{"formula": "CaMgS2", "sg": "Pmmn", "xc": "r²SCAN", "electronic permittivity": 4.79, "lowest optical vibration at Γ [cm⁻¹]": 97, "highest vibration at Γ, with the longitudinal shift [cm⁻¹]": 388}
{"formula": "NdThGeTaO₈", "sg": "I4̄", "xc": "r²SCAN", "electronic permittivity": 4.21, "lowest optical vibration at Γ [cm⁻¹]": 69, "highest vibration at Γ, with the longitudinal shift [cm⁻¹]": 836}
{"formula": "SrSO₄ (strontium sulfate)", "sg": "P2₁/c", "xc": "HSE06", "electronic permittivity": 2.58, "lowest optical vibration at Γ [cm⁻¹]": 50, "highest vibration at Γ, with the longitudinal shift [cm⁻¹]": 1278}
{"formula": "ScTaO4", "sg": "I41md", "xc": "r²SCAN", "electronic permittivity": 4.78, "lowest optical vibration at Γ [cm⁻¹]": 99, "highest vibration at Γ, with the longitudinal shift [cm⁻¹]": 846, "mean frequency of the polar vibrations [cm⁻¹]": 195}
{"formula": "ThHf₂O₆", "sg": "C2/m", "xc": "HSE06", "electronic permittivity": 3.79, "lowest optical vibration at Γ [cm⁻¹]": 95, "highest vibration at Γ, with the longitudinal shift [cm⁻¹]": 734}
{"formula": "Sr3LaTa3O11(O2)", "sg": "P1", "xc": "r²SCAN", "electronic permittivity": 4.46, "lowest optical vibration at Γ [cm⁻¹]": 69, "highest vibration at Γ, with the longitudinal shift [cm⁻¹]": 928}
{"formula": "Zr₃GeO₈", "sg": "I4̄2m", "xc": "r²SCAN", "electronic permittivity": 4.78, "lowest optical vibration at Γ [cm⁻¹]": 134, "highest vibration at Γ, with the longitudinal shift [cm⁻¹]": 798}
{"formula": "Tb₂GaAlO₆", "sg": "P2₁/c", "xc": "HSE06", "electronic permittivity": 3.89, "lowest optical vibration at Γ [cm⁻¹]": 96, "highest vibration at Γ, with the longitudinal shift [cm⁻¹]": 717}
{"formula": "LaTaO₄ (lanthanum tantalate)", "sg": "Pna2₁", "xc": "HSEsol", "electronic permittivity": 4.44, "lowest optical vibration at Γ [cm⁻¹]": 44, "highest vibration at Γ, with the longitudinal shift [cm⁻¹]": 909, "mean frequency of the polar vibrations [cm⁻¹]": 128, "observed": "LaTaO4 (monoclinic P21/c): electronic permittivity = 4.63 (ceramic, 300 K, infrared reflectivity fit)"}
{"formula": "W2O7", "sg": "I-4", "xc": "HSE06, on the structure from r²SCAN", "electronic permittivity": 4.20}
{"formula": "Hf₂ZrO₆", "sg": "P2₁/c", "xc": "HSE06", "electronic permittivity": 4.35, "lowest optical vibration at Γ [cm⁻¹]": 65, "highest vibration at Γ, with the longitudinal shift [cm⁻¹]": 816}
{"formula": "ZnMo2O7", "sg": "P21", "xc": "r²SCAN", "electronic permittivity": 3.13, "lowest optical vibration at Γ [cm⁻¹]": 21, "highest vibration at Γ, with the longitudinal shift [cm⁻¹]": 996}